DFT results

Task: estimate the PBE result for the (100) surface of TiNbS4 (Cmmm) (12.5 Å film).
Answer: calculated band gap 0.0 eV

Q: What does PBEsol give for a film with its surfaces parallel to the (001) planes of Mg1 O1 (around 8 angstroms thick, outermost magnesium swapped out for zinc)?
A: The calculated band gap is 1.3 eV.

Q: What does r2SCAN give for neutral Si on the C site in 3C-SiC (54-atom supercell, Si-rich conditions)?
A: The formation energy is 4.2 eV.

Q: What does r2SCAN+rVV10 give for Bi at the Te position in ordered SnS₁.₅Te₀.₅ (No. 156) (1/4 substitution)?
A: The density of states within about 0.4 eV of the Fermi level is 0.259 states/eV per atom.

Task: estimate the BLYP result for the (110) surface of MnPtSb (F-43m) (6.6 Å film).
Answer: work function 4.2 eV

Q: What does PBEsol give for a neutral missing Si atom (site 3 of 3) in Co2 Si3 Ta1 Zr2 (No. 36) (periodic cell with 48 atoms)?
A: The density of states within about 0.4 eV of the Fermi level is 0.703 states/eV per atom.

Q: What does HSE06 give for the ordered CdS₀.₅Se₀.₅ (112̄0) surface (No. 156) (8.4 Å thick film)?
A: The calculated smallest direct gap is 2.732 eV.

Q: What does PBEsol give for fluorite CdF₂?
A: The calculated widest gap near the Fermi level is 2.734 eV and the calculated gap between filled and empty levels is 2.734 eV.
As measured, it has a band gap of 8.0 eV (cubic fluorite).

Task: estimate the HSE06 result for a sheet of ZrSn3Se8 (P-3m1) (2 layers).
Answer: ionization potential 6.6 eV

Task: estimate the PET-OMat-S (machine-learned potential) result for a neutral Co vacancy in B20 CoSi (P213) (32-atom cell, Si-rich).
Answer: formation energy 0.3 eV

Task: estimate the SevenNet-l3i5 (machine-learned potential) result for a neutral missing Nb atom in δ′-NbN (36-atom supercell, N-rich conditions).
Answer: formation energy 0.3 eV

Task: estimate the rev-vdW-DF2 result for a sheet of InGaSSe (P63mc) (1 layer) (remark: doubtful).
Answer: electron affinity 4.3 eV

Q: What does SevenNet-l3i5 (machine-learned potential) give for O5 Ta2 (No. 65)?
A: The formation energy is -2.8 eV/atom.
Experiment gives O5 Ta2 (phase not stated) a formation enthalpy of -2100 kJ/mol, or -3.1 eV/atom (298 K).

Q: What does HSE06@PBE give for a sheet of HfPt2Se6 (C2/m) (2 layers)?
A: The calculated smallest direct gap is 1.304 eV.

Task: estimate the vdW-DF-cx result for the MoSi2-type Au₂Al (001) surface (17.5 Å thick film).
Answer: density of states within about 0.2 eV of the Fermi level 0.255 states/eV per atom

Q: What does LDA give for neutral Mo on the Te site (site 4 of 4) in ordered W₀.₂₅Mo₀.₇₅Te₂ (No. 187) (36-atom cell, chemical potentials of the pure elements) (remark: doubtful: it includes the strain energy of another functional's geometry)?
A: The formation energy is 4.4 eV.

Q: What does PBEsol give for the rhombohedral Bi (0001) surface (15.5 Å thick film) (remark: doubtful)?
A: The density of states within about 0.2 eV of the Fermi level is 0.143 states/eV per atom.

Task: estimate the PBEsol result for the (010) surface of Ga3Al2As5 (Cm) (8.1 Å film).
Answer: electron affinity 4.2 eV

Task: estimate the PW91 result for Pb2 S1 Se2 Sn1 (No. 156) (remark: doubtful: it includes the strain energy of another functional's geometry).
Answer: formation energy -0.5 eV/atom

Task: estimate the vdW-DF2 result for a 2D sheet of Al1 Ga1 Se1 Te1 (remark: doubtful).
Answer: electron affinity 3.5 eV

Task: estimate the PBEsol result for Au substituting for Pt in L10 NiPt (P4/mmm) (1 in 16).
Answer: lattice constant a 2.687 Å, lattice constant c 3.568 Å, mean distance from the doped site to its 12 nearest neighbours 2.657 Å and change in volume per atom 0.402 %

Q: What does WC give for the Ge1 Li2 O3 (100) surface (No. 36) (4.8 Å thick film)?
A: The calculated band gap is 3.8 eV.
Measurements on bulk Ge1 Li2 O3 (Cmc21) find an optical gap of 6.0 eV.

Q: What does PBEsol give for a neutral C vacancy in Nb2CN (Imm2) (32-atom cell)?
A: The density of states within about 0.4 eV of the Fermi level is 0.475 states/eV per atom.

Task: estimate the r2SCAN result for a neutral C vacancy (next to 2 V and 4 Zr) in ZrVC2 (P4/mmm) (under +1.5% of biaxial strain in the (001) plane, 32-atom cell).
Answer: density of states within about 0.4 eV of the Fermi level 0.425 states/eV per atom